DFT results

At the r2SCAN+U level, monoclinic Mn2Al3Si3O14H3 in P21/m, no. 11 shows a heat of formation of -2.7 eV/atom.
At the AM05 level, pyrite FeS2 in Pa-3, no. 205 shows a volume of 12 Å^3/atom. Experimentally, it has a volume of 13.25 Å³/atom (295 K, diffraction).
According to B3LYP, orthorhombic CaAl2Si2O7(OH)2·H2O in Cmcm, no. 63 has an a-axis lattice constant of 5.878 Å, a b of 8.902 Å and a unit cell dimension c of 13.208 Å. In experiments on CaAl2Si2O7(OH)2·H2O (Cmcm), a = 5.85, b = 8.79, c = 13.122 Å (orthorhombic room-temperature phase (Cmcm), 300 K, X-ray diffraction, on the paper's own axes).
At the r²SCAN level, corundum-type Ta2Mg4O9 (r2SCAN-D4 optimized structure) shows a high-frequency dielectric constant of 3.59.
According to r2SCAN+rVV10, siderite (FeCO3) in R-3c, no. 167 has a stiffness matrix element C33 of 150 GPa, a stiffness matrix element C44 of 44.0 GPa and a stiffness matrix element C66 of 56.3 GPa. In experiments on it, the C33 is 125 GPa (by Brillouin spectroscopy), the C44 is 41 GPa (by Brillouin spectroscopy) and the C66 is 59 GPa (give or take 3, by Brillouin spectroscopy).
At the r2SCAN+D3 level, CaB6 in Pm-3m shows an a-axis lattice constant of 4.122 Å. Experiment gives CaB6 (Pm-3m) a = 4.15 Å (CaB6 type (D21)).
At the LAK level, orthorhombic NiB in Cmcm, no. 63 shows an a-axis lattice constant of 2.986 Å, a b of 7.382 Å and a unit cell dimension c of 2.969 Å. Measurements on it find a = 2.925, b = 7.396, c = 2.966 Å (diffraction, on the paper's own axes).
According to GGA-PBEsol, body-centered cubic Li has a compression modulus of 14 GPa. When it is measured, the bulk modulus is 11.1 GPa (293 K).
At the revTPSS level, cubic AuNb3 in Pm-3n, no. 223 shows a volume of 17 Å^3/atom. Experiment gives AuNb3 (Pm-3n) a volume of 17.73 Å³/atom (diffraction).
At the BEEF-vdW level, tetragonal LaB4 in P4/mbm, no. 127 shows a heat of formation of -0.6 eV/atom.
According to vdW-DF2, monoclinic InRbS2 in C2/c, no. 15 has an a-axis lattice constant of 11.466 Å, a b of 11.465 Å, a unit cell dimension c of 15.959 Å and a unit-cell angle β of 100.38 degrees. Experimentally, InRbS2 (C2/c) has a = 11.065, b = 11.064, c = 15.58 Å (single crystal, 153 K, single-crystal X-ray diffraction, on the paper's own axes).
At the revTPSS level, BaMnF4 in Cmc21 shows a compression modulus of 53 GPa.
At the vdW-DF-cx level, wolframite-type WMgO4 in P2/c, no. 13 shows a heat of formation of -2.5 eV/atom. Experiment gives it a formation enthalpy of -345.2 kcal/mol (298 K).
According to AM05, CuHg(SeO3)2 in P21/c (remark: it relaxed far from the starting structure; in its own antiferromagnetic order) has a magnetic moment of 0.0 Bohr magnetons per atom.
According to PBE0, L12 AlNi3 has a magnetic moment of 0.3 Bohr magnetons per atom. In the lab, it shows a saturation moment per atom of 0.0575 μB (L12).
At the CAM-B3LYP level, monoclinic NiP2 in C2/c (on the r2SCAN structure) shows a theoretical energy band gap of 3.6 eV. In experiments on it, the band gap is 0.73 eV (optical absorption edge at room temperature).
At the SCAN level, hexagonal LaBr3 in P63/m shows a theoretical smallest valence-to-conduction band separation at the same k-point of 3.65 eV. In experiments on LaBr3 (P63/m), the optical gap is 5.4 eV (10 K, synchrotron luminescence excitation spectra).
At the optB86b-vdW level, AuCu3-type Al3U shows a volume of 19 Å^3/atom. Experimentally, it has a volume of 19.23 Å³/atom (diffraction).
At the vdW-DF2 level, cubic Rb in Im-3m, no. 229 shows a volume of 85 Å^3/atom. As measured, it has a volume of 88.37 Å³/atom (77 K, diffraction).
At the rev-vdW-DF2 level, tetragonal Ga3Fe in P42/mnm, no. 136 shows an a-axis lattice constant of 6.236 Å and a unit cell dimension c of 6.544 Å. Experiment gives it a = 6.253, c = 6.546 Å (1.5 K, neutron powder diffraction).
At the LAK level, Cs2PdSe8 in I41/acd (on the r2SCAN+rVV10 structure) shows a theoretical energy band gap of 1.5 eV.
According to revPBE+D3, CsCl-type CoTi has a stiffness matrix element C33 of 277 GPa, a stiffness matrix element C44 of 81.1 GPa and a stiffness matrix element C66 of 81.1 GPa. Experimentally, it has a C44 of 68 GPa (rectangular parallelepiped resonance).
At the r2SCAN+D3 level, chalcopyrite MnGeAs2 shows an a-axis lattice constant of 5.792 Å and a unit cell dimension c of 10.986 Å.
At the mTASK level, ferroelectric TaLiO3 (at the r²SCAN equilibrium geometry) shows a theoretical smallest valence-to-conduction band separation at the same k-point of 5.14 eV. Measurements on it find a smallest direct gap of 4.9 eV (298 K).